Calculated properties

r²SCAN run on In₂Zn₄Zr₃ (space group C2/m), (001) slab, 14.7 Å thick layer finished: surface energy = 1.36 J/m²
HSE03 run on BiTeO₄ (space group C2), Ge-for-Bi substitution (GeBi) (site 3 of 3), 1 of 4 replaced (remark: doubtful) finished: theoretical widest gap near the Fermi level = 0.985 eV
PBEsol+DMFT run on V₂MnBaLi₂O₈ (space group P3̄) finished: largest lasting moment of a d shell in the paramagnet = 4.798 μB, largest instantaneous moment of a d shell = 4.819 μB
r2SCAN+rVV10 run on inverse perovskite InSc₃N finished: theoretical band gap = 0.00 eV
HSE run on Pb₃SSe₂ (space group P2₁/m), (010) slab, 8.5 Å thick layer finished: electron affinity = 3.18 eV
LDA run on C15 Co₂Ti, Sb-for-Ti substitution (SbTi), 1 of 16 replaced (remark: doubtful) finished: net spin moment of the cell = 0.005 μB, largest spin moment on one atom = 0.000 μB
SevenNet-0 (machine-learned potential) run on U4Co3PtSn2 (space group Amm2) finished: formation energy = -0.33 eV per atom
MACE-MPA-0 (machine-learned potential) run on CoTi₃Zr₃SeS (space group P6̄) finished: shear modulus (Hill average) = 58.52 GPa, Young's modulus (Hill average) = 154.7 GPa, highest zone-centre vibration of the computed cell = 274.0 cm⁻¹, energy of mixing from Zr3Ti3CoSe2 and Zr3Ti3CoS2 in the P-62m structure = -2.556 meV/atom, Poisson's ratio (Hill average) = 0.322, longitudinal speed of sound in a polycrystal = 5.881 km/s
r2SCAN+D3(BJ) run on PtTa2S2Se4 (space group C2/m), sheet, 1 layer finished: cleavage energy = 0.44 J/m²
HSE run on Ni₂Co₂Fe (space group I4mm) finished: net magnetic moment = 1.63 μB per atom
HSE run on A15 Cr3Rh (space group Pm-3n), Cu substituting for Rh, 1 in 8 finished: density of states within about 0.4 eV of the Fermi level = 0.820 states/eV per atom
r²SCAN run on Ag₃K₃As₂ (space group R3̄m) finished: volume = 27.6 Å³ per atom [experiment: volume = 27.64 Å³/atom (diffraction)]
r2SCAN+rVV10 run on SnGe3O6 (space group R3) finished: volume = 14.2 Å³ per atom
HSE run on Cu₂LaF₆ (space group C2/m), (110) slab, 14.7 Å thick layer (remark: doubtful: it includes the strain energy of another functional's geometry) finished: surface energy = 0.28 J/m²
vdW-DF3-opt2 run on TiPd7 (space group I4/mmm), (100) surface, 9.7 Å film finished: work function = 5.12 eV
HSE run on Al₂Cu₄HfSr (space group P6̄m2), neutral Hf antisite on the Cu site (HfCu) (11-fold site), calculated in a cell of 32 atoms finished: density of states within about 0.4 eV of the Fermi level = 0.427 states/eV per atom